PBE+D3(BJ) gives AlGa2In2Sb5 in Imm2 (biaxially strained by +1.5% in the (001) plane) a mean atomic volume of 32.1 Å^3/atom.
DFT-PBEsol predicts that ThCr2Si2-type Co2ScSi2 has a mean atomic volume of 13.2 Å^3/atom.
DFT-PBEsol gives GaInO3 in R-3 (biaxially strained by -0.5% in the (0001) plane) a mean atomic volume of 11.1 Å^3/atom. Measurements on unstrained GaInO3 (P63/mmc) find a volume of 11.42 Å³/atom (diffraction).
DFT (LDA) gives CdS2Zn in P3m1 (P3m1 ordering, 12% unlike pairs) a mean atomic volume of 21.6 Å^3/atom.
PET-OMAD-S (machine-learned potential) predicts that AlGa2InSb4 in Pmm2 (biaxially strained by -1.6% in the (001) plane) has a mean atomic volume of 29.7 Å^3/atom.
DFT-PBE gives La3Mo2N3O4 in Immm a mean atomic volume of 13.8 Å^3/atom.
non-SCC DFTB (tight binding) predicts that low cristobalite (O2Si) (at 1.5 gigapascals) has a mean atomic volume of 12.2 Å^3/atom. Measurements on O2Si (P41212) at ambient pressure find a volume of 14.36 Å³/atom (301 K, diffraction).
DFT-PBE predicts that Ag2AlCo2P in P3m1 has a mean atomic volume of 14.7 Å^3/atom.
PET-OMat-S (machine-learned potential) predicts that Ag2CuO2 in R-3m has a mean atomic volume of 12.5 Å^3/atom.
PET-MAD-S 1.6 (machine-learned potential) predicts that BeS4Sr in P21/c (remark: doubtful: it relaxed to a cell whose proportions differ from the given one's by over 8%) has a mean atomic volume of 21.2 Å^3/atom.
DFT-PBEsol gives K2LiBiI6 in Fm-3m a mean atomic volume of 41.2 Å^3/atom.
DFT (LDA) gives Hf3S6Se2Zr in Pm (biaxially strained by +1.5% in the (001) plane) a mean atomic volume of 21.6 Å^3/atom.
DFT-PBE predicts that InSe2Ta in P-6m2 has a mean atomic volume of 24.5 Å^3/atom.
DFT (r2SCAN) predicts that MgO4Sr in I422 has a mean atomic volume of 11.6 Å^3/atom.
DFT-PBEsol gives AlRu2Ti in P4/mmm a mean atomic volume of 13.8 Å^3/atom.
RPBE predicts that In in C2/m has a mean atomic volume of 29.5 Å^3/atom. When In (I4/mmm) is measured, the volume is 26.14 Å³/atom (diffraction).
PET-OMat-S+D3(BJ) (machine-learned potential) predicts that As2In3P in P63mc has a mean atomic volume of 27.6 Å^3/atom.
r2SCAN+D3(BJ)-ATM gives MgSnO2 in Imma (Imm2 order) a mean atomic volume of 16.4 Å^3/atom.
PBE+D3(BJ) predicts that As3ScSeTe2 in R3m has a mean atomic volume of 23.6 Å^3/atom.
rev-vdW-DF2 gives CrNbS2Se2 in P2/m a mean atomic volume of 19.5 Å^3/atom.
DFT (LDA) gives CuPt-ordered As2GaIn in R3m a mean atomic volume of 24.8 Å^3/atom.
LAK predicts that CNNbTa in Cm has a mean atomic volume of 11.3 Å^3/atom.
PBE+D3(BJ) predicts that In2S2Se in P-3m1 has a mean atomic volume of 27.1 Å^3/atom.
DFT (r2SCAN) gives As2Cu3K3 in R-3m (biaxially strained by +3% in the (0001) plane) a mean atomic volume of 25.4 Å^3/atom.